With PBE, we obtain for the Zr-Au compound ZrAu2 (I4/mmm) a N(E) within ~0.2 eV of EF of 0.584 states/eV per atom and an average vF of 2.447 10⁵ m/s. With PBE, we obtain for KNaH2S2 (Pm) a polycrystalline transverse sound velocity of 1.825 km s⁻¹ and a θD^el of 216.5 K. Calculations on IrSi (P213) (+1% uniaxial strain along [001], other dimensions held) with PBEsol yield a strain energy Es of 1.530 meV/atom and a longitudinal stress in uniaxial tension (+) or compression (−) of 3.780 GPa. With PBEsol, we obtain for Co6TaGeSi (P-6) (remark: doubtful) a spin polarization P close to the Fermi level of -38.52 %. Calculations on tetragonal BaNi2As2 (I4/mmm) (at 16 GPa) with PBEsol yield a computed band gap Eg of 0.00 eV. In experiments on BaNi2As2 (I4/mmm) at ambient pressure, the band gap is 0 eV (metallic, no gap). With PET-OMAD-S (machine-learned potential), we obtain for Ti2PBr (P-6m2) (biaxially strained by +2% in the (0001) plane, cell otherwise fixed) a strain energy Es of 6.315 meV/atom and a mean in-plane stress σ∥ (positive = tensile) of 2.807 GPa. Calculations on MgCd3Se4 (P3m1) with MACE-MPA-0 (machine-learned potential) yield a volume of 29.5 Å^3/atom. Calculations on InAlS3 (indium aluminum sulfide) (Cm) with SCAN yield a harmonic average of the effective mass of holes over crystal directions of 1.330 m₀. Calculations on a two-dimensional crystal of WAsBr (both in-plane lattice constants changed by +0.5%) with PBEsol (remark: without LO-TO splitting) yield a highest optical phonon frequency at Γ of 278 cm^-1. With SevenNet-0 (machine-learned potential), we obtain for a two-dimensional crystal of Mo3S4Se2 a softest optical mode frequency at q = 0 (negative if unstable) of 73.21 cm^-1. Calculations on cubic HfPbO3 (Pm-3m) with PBE yield an orientationally averaged electronic relative permittivity εr,∞ of 6.564, a zero-frequency electronic refractive index (directional average) of 2.562 and a birefringence Δn (ne − no) of 0.000. With PET-MAD-S 1.6 (machine-learned potential), we obtain for In2Ga3AuSb6 (indium gallium gold antimonide) (P3m1) (remark: without LO-TO splitting) a highest optical phonon frequency at Γ of 215 cm^-1.